Simulation summary

Mn4O5(OH)3 (P1) by the RPA on the volume (on r2SCAN's orbitals) -> volume by the RPA 8.60 Å³ per atom
Co5Ni2 (C2/m) by the RPA on the volume (on r2SCAN's orbitals) -> volume by the RPA 11.02 Å³ per atom
Fr6Te2S (P-62m) by the RPA on the volume (on r2SCAN's orbitals) -> volume by the RPA 48.80 Å³ per atom
NbO2 (Immm) by the RPA on the volume (on r2SCAN's orbitals) -> volume by the RPA 13.20 Å³ per atom [measured: NbO2 (I41/a): volume = 11.72 Å³/atom (diffraction)]
Mg5Fe3H20 (Cm) by the RPA on the volume (on r2SCAN's orbitals) -> volume by the RPA 7.04 Å³ per atom
rhombohedral silver fulminate (AgCNO) by the RPA on the volume (on r2SCAN's orbitals) -> volume by the RPA 16.38 Å³ per atom [measured: volume = 16.27 Å³/atom (diffraction)]
CoAlB3O7(OH) (Fmm2) by the RPA on the volume (on r2SCAN's orbitals) -> volume by the RPA 7.12 Å³ per atom
YCu4Au (F-43m) by the RPA on the volume (on r2SCAN's orbitals) -> volume by the RPA 14.81 Å³ per atom